Simulation summary

Formula; Symmetry; System; experiment; Theory; Remark; Result
orthorhombic Bi4Te3S3; Pmn2_1, #31; -; -; rVV10; doubtful; hole mass (harmonic mean over directions) 0.579 m_e
rhombohedral In3GaAs3Bi; R3m, #160; -; -; DFT (PBEsol); -; "shear modulus (Hill average) 24.04 GPa; Young's modulus (Hill average) 62.42 GPa; elastic constant C11 88.30 GPa; elastic constant C12 36.88 GPa; elastic constant C13 29.73 GPa; elastic constant C33 94.61 GPa"
tetragonal KLiSe; P4/nmm, #129; under 4.5 GPa pressure; KLiSe (P4/nmm) at ambient pressure: volume = 24.62 Å³/atom (diffraction); PBEsol+D3(BJ); -; volume 19.9 Å³/atom
MgY2Ag; P4/mmm; -; -; HISS; -; volume 26.0 Å³/atom
triclinic Al4SeS5; P1, #1; -; -; AM05; -; mean electron effective mass 0.30 m_e
tetragonal BaMnGa2Ge; P4/mmm, #123; -; -; N12; -; "density of states within about 0.2 eV of the Fermi level 0.418 states/eV per atom; shear modulus (Hill average) 63.41 GPa; Young's modulus (Hill average) 152.5 GPa; elastic constant C11 222.2 GPa; elastic constant C12 14.22 GPa; elastic constant C13 13.88 GPa"
tetragonal Au2HgSiTe4; I-42m, #121; -; -; HSE06 hybrid DFT; -; volume 30.8 Å³/atom
tetragonal LaIr2Zn2B; P4/mmm, #123; -; -; MACE-MPA-0 (machine-learned potential); without LO-TO splitting; highest zone-center phonon frequency 553 cm-1